PET-OMAD-S (machine-learned potential) gives CsBiSeS (Cm, no. 8) a volume of 31 Å³ per atom.

DFT-r2SCAN gives Au₄GaAl₃ (P4/mmm, no. 123) a volume of 16 Å³ per atom.

DFT-r2SCAN predicts that Al5Zn (P-6m2) has a volume of 16 Å³ per atom.

DFT-PBEsol predicts that MgCd₂ZnSe₄ (Pm, no. 6) (1 GPa) has a volume of 26 Å³ per atom.

DFT-PBEsol predicts that Be₂PN₃ (Cmc2₁, no. 36) (5 GPa) has a volume of 8 Å³ per atom.

SevenNet-0 (machine-learned potential) gives LaY₄Ag (P4/mmm, no. 123) a volume of 31 Å³ per atom.

DFT-PBEsol predicts that Al₂Ga₂S₅Se (C2, no. 5) has a volume of 18 Å³ per atom.

EAM (force field) predicts that D022 TaNi₃ ((001)-plane biaxial strain: -3.6%) has a volume of 12 Å³ per atom. Experimentally, unstrained TaNi3 (I4/mmm) has a volume of 12.26 Å³/atom (diffraction).

DFT-r2SCAN predicts that Ta₄TiVN₆ (P6̄, no. 174) has a volume of 11 Å³ per atom.

PET-MAD-S 1.6 (machine-learned potential) predicts that Al₅P₂AsSb₂ (R3m, no. 160) has a volume of 24 Å³ per atom.

SevenNet-l3i5 (machine-learned potential) gives CsSrIrH₆ (F4̄3m, no. 216) a volume of 16 Å³ per atom.

DFT (LDA) predicts that chalcopyrite lithium thioindate (I4̄2d, no. 122) has a volume of 22 Å³ per atom. In experiments on LiInS2 (Pna21), the volume is 22.43 Å³/atom (diffraction).

DFT-HSE06 predicts that CdPbN2 (I-42d) has a volume of 17 Å³ per atom.

r2SCAN+SOC predicts that BaCaS2 (R-3m) has a volume of 28 Å³ per atom.

DFT-r2SCAN predicts that Y5ScC4 (C2/m) has a volume of 20 Å³ per atom.

PET-MAD-S 1.6 (machine-learned potential) predicts that Cs₅AgCl₄ (I4/mmm, no. 139) has a volume of 44 Å³ per atom.

DFT-PBEsol predicts that InGaAl₃N₅ (Imm2, no. 44) has a volume of 12 Å³ per atom.

PET-OMAD-S+D3(BJ) (machine-learned potential) gives rock-salt NaBr (Fm-3m) a volume of 25 Å³ per atom. As measured, NaBr (Fm-3m) has a volume of 26.64 Å³/atom (diffraction).

DFT-r2SCAN gives CaCo₂Si₂ (I4/mmm, no. 139) (uniaxial [110] strain of +1%) a volume of 15 Å³ per atom.

OFR2 gives titanium monoselenide (TiSe) (P6₃/mmc, no. 194) a volume of 17 Å³ per atom. Experimentally, it has a volume of 17.06 Å³/atom (diffraction).

DFT-PBEsol gives Sr2SeS2 (C2/m) a volume of 26 Å³ per atom.

PET-OMat-S (machine-learned potential) gives PdGe₂ (Pnnm, no. 58) a volume of 18 Å³ per atom.

PET-OMAD-S (machine-learned potential) gives CaLaAgCu (F4̄3m, no. 216) a volume of 24 Å³ per atom.

r2SCAN0 predicts that Ag2Cu2TiTe4 (I-42m) (+1.5% biaxial strain in the (001) plane) has a volume of 27 Å³ per atom.

DFT-PBEsol gives NbIrAgAl (F4̄3m, no. 216) a volume of 16 Å³ per atom.

DFT-PBEsol predicts that L21 Co₂FeSn has a volume of 13 Å³ per atom.

DFT-PBEsol gives ScPdCuSn (F-43m) a volume of 17 Å³ per atom.

SevenNet-0 (machine-learned potential) predicts that gold (Au) has a volume of 18 Å³ per atom. In experiments on Au (Fm-3m), the volume is 16.88 Å³/atom (293 K, diffraction).

r2SCAN+SOC gives BaPdZnGa (R3m) a volume of 25 Å³ per atom.

PET-OMat-S (machine-learned potential) predicts that hcp silver ((112̄0)-plane biaxial strain: -2%) has a volume of 18 Å³ per atom. In the lab, unstrained Ag (P63/mmc) shows a volume of 17.81 Å³/atom (diffraction).

DFT-PBEsol gives Ti8Mo2NiPt (I4/mmm) a volume of 15 Å³ per atom.

r2SCAN+rVV10 predicts that AlGaAsSb (R3m, no. 160) has a volume of 26 Å³ per atom.